Simulation summary

Sc₃AsOS₂ in No. 12 by MACE-MPA-0 (machine-learned potential) (remark: without LO-TO splitting) => highest Γ-point phonon frequency 470 cm^-1
Co₃Pd intermetallic in No. 187 by PET-OMat-S (machine-learned potential) (remark: without LO-TO splitting) => highest Γ-point phonon frequency 279 cm^-1
Mn4PdPtNi4 in P4/m by r²SCAN+rVV10 (remark: without LO-TO splitting) => highest Γ-point phonon frequency 287 cm^-1
Zr₆PdSn intermetallic in No. 143 by PET-OMAD-S (machine-learned potential) (remark: without LO-TO splitting) => highest Γ-point phonon frequency 212 cm^-1
Li2BaNb2O7 in I4/mmm by SevenNet-0 (machine-learned potential) (remark: without LO-TO splitting) => highest Γ-point phonon frequency 771 cm^-1
cubic perovskite NaNbO₃, external pressure of 2 GPa by PBEsol (remark: without LO-TO splitting) => highest Γ-point phonon frequency 550 cm^-1
ordered Si₀.₅Ge₀.₅ in No. 187, -0.75% equibiaxial strain in (101̄0) by PET-MAD-S 1.6 (machine-learned potential) (remark: without LO-TO splitting) => highest Γ-point phonon frequency 474 cm^-1; vs lab value: Si0.5Ge0.5 (diamond-type random alloy, Fd-3m): highest zone-centre phonon 490 cm⁻¹ (film, 300 K, Raman scattering)
yttrium lead oxide (Y₅Pb₂O₁₂) in No. 12 by SevenNet-0 (machine-learned potential) (remark: without LO-TO splitting) => highest Γ-point phonon frequency 594 cm^-1